According to r2SCAN, Cu2ZrS4 (P-3m1) has a volume per atom of 18.7 A^3/atom. According to r2SCAN, KNa2Zn2Sb4 (P4/nmm) has a volume per atom of 27.4 A^3/atom. According to HSE06+D3, ThZn2C2 (P-3m1) has a volume per atom of 13.8 A^3/atom. According to r2SCAN, wurtzite BeO has a volume per atom of 6.8 A^3/atom. Experiment gives it a volume of 6.90 Å³/atom (diffraction). At the r2SCAN level, Fe6SnGe (P4/mmm) shows a volume per atom of 13.2 A^3/atom. According to PBEsol, tetragonal Be₄Ti₃B₄ (I4/mmm, No. 139) has a volume per atom of 8.8 A^3/atom. At the r2SCAN level, trigonal VSrSbO₆ (P312, No. 149) shows a volume per atom of 13.7 A^3/atom. According to r2SCAN+rVV10, orthorhombic AuLiI₂ (F222, No. 22) has a volume per atom of 32.6 A^3/atom. At the HSE06 level, trigonal Nb₂CaO₆ (P-31m, No. 162) shows a volume per atom of 13.3 A^3/atom. In the lab, Nb2CaO6 (Pbcn) shows a volume of 12.41 Å³/atom (diffraction). At the r2SCAN level, hexagonal PbHgK (P6₃/mmc, No. 194) shows a volume per atom of 32.2 A^3/atom. At the HSE06 level, tetragonal GaRb₂F₇ (P4/mmm, No. 123) shows a volume per atom of 18.0 A^3/atom. According to r2SCAN, ZnGa2As3H3Se (Cmc21) has a volume per atom of 19.3 A^3/atom. At the r2SCAN level, orthorhombic K₂SiO₃ (Cmcm, No. 63) shows a volume per atom of 16.5 A^3/atom. In experiments on K2SiO3 (P21/c), the volume is 16.80 Å³/atom (diffraction). According to r2SCAN, monoclinic SrO₂ (C2/c, No. 15) has a volume per atom of 14.6 A^3/atom. Experiment gives SrO2 (I4/mmm) a volume of 13.76 Å³/atom (diffraction). At the r2SCAN+rVV10 level, Rb6HgTe4 (P63mc) shows a volume per atom of 43.4 A^3/atom. At the r2SCAN level, GeSi2N4 (Fd-3m) shows a volume per atom of 8.8 A^3/atom. According to optB86b-vdW, monoclinic Ti₂BiNCl₂ (P2/m, No. 10) has a volume per atom of 20.0 A^3/atom. According to r2SCAN+rVV10, IrAsSe (Pca21) has a volume per atom of 17.6 A^3/atom. At the r2SCAN+D4 level, NOF3 (Cc) shows a volume per atom of 13.1 A^3/atom. According to r2SCAN, TiO2 (P2/m) has a volume per atom of 10.9 A^3/atom. Measurements on TiO2 (P42/mnm) find a volume of 10.39 Å³/atom (diffraction). At the PBEsol level, orthorhombic Al₄Li₄Si₃ (Immm, No. 71) shows a volume per atom of 15.7 A^3/atom. At the PBE level, tetragonal Pd₂YAs₂ (I4/mmm, No. 139) shows a volume per atom of 18.9 A^3/atom. According to PBEsol, rhombohedral PdRh₃Sr₂ (R-3m, No. 166) has a volume per atom of 18.7 A^3/atom. At the PBEsol level, hexagonal IrHfGe (P-62m, No. 189) shows a volume per atom of 16.1 A^3/atom.